## ordered Mg0.5Cd0.5Se [P3m1]
HSE06@PBE results
computed smallest direct gap: 2.136 eV

## KH [Fm-3m]
HSE06@PBE results
computed smallest direct gap: 4.506 eV

## hexagonal diamond Si [P63/mmc], +0.8% uniaxial strain along [11-20]
HSE06 results
computed smallest direct gap: 1.615 eV
experimental value: unstrained Si (Fd-3m): smallest direct gap 3.4 eV (298 K, at Γ)

## ordered In0.5Al0.5P [P-4m2]
GW (G0W0@LDA) results
computed smallest direct gap: 2.408 eV
experimental value: In0.5Al0.5P (zincblende random alloy, F-43m): smallest direct gap 2.6 eV (film, low-temperature optical absorption)